Simulation summary

compound  symmetry  system  lab value  functional  remark  highest optical phonon frequency at Γ [cm⁻¹]
MoSi2-type AlAu₂  #139  -1% biaxial strain in the (001) plane  -  HSE12  without LO-TO splitting  205
Cd₅CuPd₂  #65  on the lattice of Pd2Cd5Au  -  DFT-r2SCAN  without LO-TO splitting  170
OSrTeZn  #186  -  -  DFT-PBEsol  without LO-TO splitting  570
AgAu₂Ru  #119  -  -  DFT-HSE06  doubtful: the run may have ended in a false, metastable or unconverged electronic or spin state; without LO-TO splitting  148
B₂Fe₃Ni  #42  -  -  SevenNet-l3i5 (machine-learned potential)  without LO-TO splitting  480
BiCuO₄  #65  -1% biaxial strain in the (001) plane  -  DFT-r2SCAN  without LO-TO splitting  630
CCaFO₃Rb  #187  on the lattice of RbSrCO3F  -  r2SCAN+D3(BJ)  without LO-TO splitting  1447
hexagonal zinc telluride  #186  +2.4% biaxial strain in the (10-10) plane, other dimensions held  unstrained ZnTe (zinc blende, F-43m): highest zone-centre phonon = 177 cm⁻¹ (single crystal, 300 K, off-resonance Raman)  DFT-r2SCAN  without LO-TO splitting  166
InTl2  I4/mmm  -  -  DFT-PBEsol  without LO-TO splitting  86
TiW2NbC2  Pm  -  -  MACE-MPA-0 (machine-learned potential)  without LO-TO splitting  588
ordered MgSe₀.₅Te₀.₅  #156  -  -  PBE0+SOC  without LO-TO splitting  294
Ag₃Ni₂  #166  -  -  DFT-PBEsol  without LO-TO splitting  242
IrNaS₂  #164  -  -  DFT-HSE06  without LO-TO splitting  350
MgMn₄Zr  #216  -  -  DFT-r2SCAN  without LO-TO splitting  315
CoO₂Sn  #194  -  -  DFT-HSE06  without LO-TO splitting  615
Ge₇S₂Se₂Te₃  #12  -  -  DFT-PBEsol  without LO-TO splitting  198